Task: estimate the GGA-PBEsol result for LuWO4 [P2/c] (under 10 GPa).
Answer: calculated band gap 0.00 eV

Task: estimate the r2SCAN meta-GGA result for wurtzite-derived zinc silicon nitride ((001)-plane biaxial strain: +1%).
Answer: calculated band gap 3.70 eV

Q: What does HSE06 hybrid DFT give for Ti2AlN MAX phase ((0001)-plane biaxial strain: +1%)?
A: The calculated band gap is 0.00 eV.
As measured, unstrained Ti2AlN (MAX phase, P63/mmc) has a band gap of 0 eV (a metal, no gap).

Q: What does revPBE0 give for BaZnO2 [R-3m] (at 3 GPa)?
A: The calculated band gap is 4.73 eV.

Task: estimate the GGA-PBEsol result for ordered ZnS0.25Se0.75 [I-42m] (-1% [001] uniaxial strain).
Answer: calculated band gap 1.40 eV

Q: What does HSE06 hybrid DFT give for Pd2Ni4ZnCd5 [I4/mmm] (under 6 GPa)?
A: The calculated band gap is 0.00 eV.

Q: What does HSE06 hybrid DFT give for Cu2SnTe3 [Imm2] (under 4.5 GPa) (remark: doubtful)?
A: The calculated band gap is 0.31 eV.

Q: What does HSE06 hybrid DFT give for V2SiO5 [I4_1/amd]?
A: The calculated band gap is 2.27 eV.

Q: What does DFT-LDA give for Ag2GeS3 [Cc]?
A: The calculated band gap is 0.39 eV.
In experiments on Ag2GeS3 (Cmc21), the band gap is 1.98 eV (optical absorption edge).

Q: What does WC give for ordered In0.25Al0.75P [P3m1]?
A: The calculated band gap is 1.36 eV.

Q: What does LDA (VWN) give for CaTlSCl [R3m]?
A: The calculated band gap is 2.41 eV.

Task: estimate the r2SCAN+D3(BJ) result for InSb (indium(III) antimonide) [Cmcm] ((010)-plane biaxial strain: +2.4%).
Answer: calculated band gap 0.00 eV
Experiment gives unstrained InSb (zincblende, F-43m) a band gap of 0.18 eV (298 K).

Q: What does HSE06 hybrid DFT give for monoclinic Ga2S3 [Cc]?
A: The calculated band gap is 2.95 eV.
In experiments on it, the band gap is 2.8 eV.

Q: What does HSE06 hybrid DFT give for TiAuAl [F-43m] (lattice fixed to that of ZrAuAl)?
A: The calculated band gap is 0.94 eV.

Q: What does DFT-LDA give for In3AlAs4 [P3m1] (+0.75% biaxial strain in the (0001) plane) (remark: doubtful: the gap is so narrow that the bands may be crossed or inverted)?
A: The calculated band gap is 0.06 eV.

Q: What does r2SCAN meta-GGA give for BaMgS2O8 [R-3]?
A: The calculated band gap is 7.01 eV.

Q: What does PBE0 give for BeZnTe2 [I-42d]?
A: The calculated band gap is 3.41 eV.

Task: estimate the PBEsol+DMFT result for RuPdSi [F-43m].
Answer: calculated band gap 0.00 eV

Q: What does DD-r2SCANH give for ordered In0.25Al0.75Sb [I-42m] ((100) in-plane biaxial strain of +2%, no out-of-plane cell relaxation)?
A: The calculated band gap is 1.46 eV.

Q: What does HSE06 hybrid DFT give for Hf2Ti3Mn [R-3m]?
A: The calculated band gap is 0.00 eV.

Q: What does HISS+SOC give for Zn2GeSiAs4 [I-42m]?
A: The calculated band gap is 0.61 eV.

Task: estimate the mBJ result for ordered Sc0.625Ga0.375N [Pmmm] (lattice fixed to that of Sc5In3N8).
Answer: calculated band gap 1.77 eV

Task: estimate the HSE06 hybrid DFT result for chalcopyrite zinc germanium dinitride ((001)-plane biaxial strain: +0.5%).
Answer: calculated band gap 2.96 eV
When ZnGeN2 (Pna21) is measured, the band gap is 3.4 eV (vapor-liquid-solid grown, photoluminescence).

Q: What does HSE06 hybrid DFT give for rock-salt zirconium mononitride [Fm-3m] ([001] axis strained by +2.4%, remaining dimensions unchanged)?
A: The calculated band gap is 0.00 eV.
As measured, unstrained ZrN (Fm-3m) has a band gap of 0 eV (a metal, no gap).